formula	symmetry	case	method	result	lab value
Ga5Al3TeSe7	P3m1	-	rVV10	lowest optical-branch frequency at the BZ center (negative for an imaginary mode) 12.54 cm-1	-
BiCdSbTe	R3m	-	SCAN0	computed VBM–CBM gap 1.03 eV	-
GaLuSe2	R-3m	-	WC	directionally averaged hole effective mass (harmonic mean) 0.192 m_e; G_H 30.05 GPa; VRH Young's modulus 73.63 GPa; second-order elastic constant C11 85.24 GPa; second-order elastic constant C12 20.93 GPa	-
AgAlO2 (silver aluminium oxide)	Pna21	[001] axis strained uniaxially by +1.5%	GW (G0W0@PBEsol)	computed VBM–CBM gap 2.23 eV	unstrained AgAlO2 (Pna21): band gap = 2.95 eV (powder)